Q: What does PBEsol give for V4Mo3Mn2 (space group P-3m1) (at 8 GPa)?
A: The D(E) averaged from about 0.2 eV below to about 0.2 eV above E_F is 0.500 states/eV per atom.

Q: What does WC give for Mn3CoPtNi intermetallic (space group P4mm, #99)?
A: The D(E) averaged from about 0.2 eV below to about 0.2 eV above E_F is 0.645 states/eV per atom, the spin polarisation in the vicinity of the Fermi level is 21.14 % and the maximum atom-resolved spin moment is 3.573 μ_B.

Task: estimate the MS0 result for ZrCd3 intermetallic (space group Pm-3m, #221).
Answer: D(E) averaged from about 0.2 eV below to about 0.2 eV above E_F 0.777 states/eV per atom and mean Fermi velocity ⟨v_F⟩ 4.102 10⁵ m/s

Q: What does BEEF-vdW give for the platinum copper phosphide Pt5CuP (space group P4/mmm, #123) (ε_[100] = +2.4%, uniaxial)?
A: The D(E) averaged from about 0.2 eV below to about 0.2 eV above E_F is 0.822 states/eV per atom, the strain energy is 3.129 meV/atom and the uniaxial stress σ (positive in tension) is 2.831 GPa.

Task: estimate the LDA result for delafossite CoPdO2 (space group R-3m, #166) (ε_[0001] = -1%, uniaxial).
Answer: D(E) averaged from about 0.2 eV below to about 0.2 eV above E_F 0.217 states/eV per atom and mean Fermi velocity ⟨v_F⟩ 4.083 10⁵ m/s

Q: What does PBEsol give for Nb4PbGaC2 (space group P-6m2)?
A: The D(E) averaged from about 0.2 eV below to about 0.2 eV above E_F is 0.455 states/eV per atom.

Task: estimate the BEEF-vdW result for Cu2CdGeSe2Te2 (space group Fmm2).
Answer: D(E) averaged from about 0.2 eV below to about 0.2 eV above E_F 0.087 states/eV per atom

Q: What does PBEsol give for the barium palladium fluoride BaPdF5 (space group Immm, #71)?
A: The D(E) averaged from about 0.2 eV below to about 0.2 eV above E_F is 0.086 states/eV per atom.

Q: What does PBEsol give for RuRhCo2Al4 intermetallic (space group I4/mmm, #139) (+1.5% (001) biaxial strain, out-of-plane dimension fixed)?
A: The D(E) averaged from about 0.2 eV below to about 0.2 eV above E_F is 0.303 states/eV per atom, the strain energy is 7.987 meV/atom and the average in-plane stress (tensile positive) is 6.691 GPa.

Task: estimate the PBEsol result for Sr2Ag2CoO2Se2 (space group I4/mmm).
Answer: D(E) averaged from about 0.2 eV below to about 0.2 eV above E_F 0.462 states/eV per atom, spin polarisation in the vicinity of the Fermi level -84.87 % and maximum atom-resolved spin moment 2.043 μ_B
Measurements on it find an ordered moment of 3.7 μB (for Co, 5 K, powder neutron diffraction).

Q: What does r²SCAN+SOC give for the molybdenum iridium oxide Mo2IrO6 (space group P-3m1, #164) (external pressure of 10 GPa) (remark: not the ground state)?
A: The D(E) averaged from about 0.2 eV below to about 0.2 eV above E_F is 0.193 states/eV per atom, the maximum atom-resolved spin moment is 1.763 μ_B and the maximum absolute local orbital moment is 0.055 μ_B.

Task: estimate the r²SCAN result for NiCu2 intermetallic (space group Cmmm, #65) (using the NiAu2 cell parameters).
Answer: D(E) averaged from about 0.2 eV below to about 0.2 eV above E_F 1.073 states/eV per atom